{"compound": "SiO2", "space_group": "#40", "system": "(100)-plane biaxial strain: -1%", "measured": "SiO2 (amorphous): electron mass = 0.5 m_e (film, tunnelling effective mass, thermally grown thin oxide, Fowler-Nordheim tunnelling)", "method": "PBEsol", "electron effective mass m* [m_e]": 0.55}
{"compound": "GaAl2BN4", "space_group": "Cm", "method": "PBE", "volume [Å3/atom]": 10}
{"compound": "SnGeSi4O12", "space_group": "#5", "system": "(001)-plane biaxial strain: -2.4%", "method": "PBEsol", "remark": "doubtful", "hole effective mass m_h* harmonically averaged over directions [m_e]": 4.325}
{"compound": "La2Ni2In", "space_group": "#127", "measured": "a = 7.645, c = 3.891 Å (tetragonal Mo2FeB2 type, single crystal, powder XRD)", "method": "PBE", "length of lattice vector a [Å]": 7.671, "c-axis lattice parameter [Å]": 3.882, "ρ [g/cm3]": 7.415, "mean nearest-neighbor separation [Å]": 2.826}
{"compound": "Zr6MnTe2", "space_group": "P-62m", "system": "-3% biaxial strain in the (10-10) plane", "method": "PET-OMat-S (machine-learned potential)", "volume [Å3/atom]": 21}
{"compound": "ordered Zr0.5Ti0.5O2", "space_group": "#11", "system": "at 15 GPa", "measured": "Zr0.5Ti0.5O2 (alloy, Pbcn) at ambient pressure: band gap = 3.65 eV (diffuse reflectance at room temperature)", "method": "PBEsol", "calculated minimum direct band gap [eV]": 2.984}
{"compound": "Al2NiCu", "space_group": "Fm-3m", "method": "PBE", "ρ [g/cm3]": 5.783, "mean nearest-neighbor separation [Å]": 2.542, "length of lattice vector a [Å]": 5.871, "average Al-site bond length (12 nearest neighbors) [Å]": 2.673}
{"compound": "Zn2GaIn3O8", "space_group": "R-3m", "system": "+2.4% biaxial strain in the (0001) plane", "method": "AM05", "volume [Å3/atom]": 13}
{"compound": "ordered Hg0.5Zn0.5S0.5Se0.5", "space_group": "#25", "method": "r2SCAN", "elastic-constant Debye temperature T_D [K]": 207.9}
{"compound": "NiCu3As2", "space_group": "#115", "method": "LDA", "calculated energy band gap [eV]": 0.0}
{"compound": "Mg3Se2Te", "space_group": "#156", "method": "LDA", "remark": "doubtful: it includes the strain energy of another functional's geometry", "E_form [eV per atom]": -1.1}
{"compound": "Sn6SiO8", "space_group": "#186", "measured": "a = 7.374, c = 11.96 Å (diffraction)", "method": "PBEsol", "length of lattice vector a [Å]": 7.263, "c-axis lattice parameter [Å]": 11.79, "ρ [g/cm3]": 5.356, "mean nearest-neighbor separation [Å]": 1.942}
{"compound": "PdPtTe2", "space_group": "#164", "system": "at 3 GPa", "method": "PBE", "average DOS within approximately ±0.2 eV of the Fermi level [states/eV per atom]": 0.505}
{"compound": "In3Ga2AsSb4", "space_group": "R3m", "system": "-2.4% biaxial strain in the (0001) plane", "method": "MACE-MPA-0 (machine-learned potential)", "volume [Å3/atom]": 31}
{"compound": "KMgNiO6I", "space_group": "#149", "system": "(0001)-plane biaxial strain: +3.6%", "method": "PBEsol+U", "maximum local spin moment [μB]": 1.721}
{"compound": "ordered CdS0.5Te0.5", "space_group": "#156", "system": "(0001)-plane biaxial strain: +2%", "method": "r2SCAN", "lowest optical phonon frequency at Γ (imaginary shown as negative) [1/cm]": 34.17}
{"compound": "MoSSe", "space_group": "#187", "system": "-2.4% [1-100] uniaxial strain", "measured": "MoSSe (P3m1): highest zone-centre phonon = 442 cm⁻¹ (film, 1 layer, 10 K, Raman)", "method": "PBE+D3(BJ)", "remark": "without LO-TO splitting", "highest-frequency Γ mode without LO–TO splitting [1/cm]": 460}
{"compound": "Lu6AuHg", "space_group": "Pm-3", "method": "PET-MAD-S 1.6 (machine-learned potential)", "remark": "without LO-TO splitting", "highest-frequency Γ mode without LO–TO splitting [1/cm]": 168}
{"compound": "SbVSe4", "space_group": "P-6m2", "system": "+3% biaxial strain in the (11-20) plane, other dimensions held", "method": "LDA", "average DOS within approximately ±0.2 eV of the Fermi level [states/eV per atom]": 0.429, "degree of spin polarisation around E_F [%]": -19.39, "maximum local spin moment [μB]": 1.225}
{"compound": "Ti3VO8", "space_group": "#65", "method": "PBEsol", "longest Ti bond length in the first coordination shell [Å]": 1.983}
{"compound": "Be3MnCoZn3", "space_group": "#115", "system": "sheared by +4.5% between the [110] and [001] axes", "method": "PBE", "net spin moment [μ_B/atom]": 0.3}
{"compound": "ScAlO3", "space_group": "#146", "system": "(0001)-plane biaxial strain: -0.5%", "measured": "unstrained ScAlO3 (Pnma): volume = 9.30 Å³/atom (293 K, diffraction)", "method": "PBEsol", "volume [Å3/atom]": 10}
{"compound": "ScI3", "space_group": "#162", "method": "PBE+D3(BJ)", "bulk elastic modulus [GPa]": 13}
{"compound": "ordered W1.5Mo1.5BP", "space_group": "#38", "system": "(001)-plane biaxial strain: -2%", "method": "LDA", "average DOS within approximately ±0.2 eV of the Fermi level [states/eV per atom]": 0.534, "E_strained − E_unstrained [meV/atom]": 14.17, "average in-plane stress (tensile positive) [GPa]": -8.954}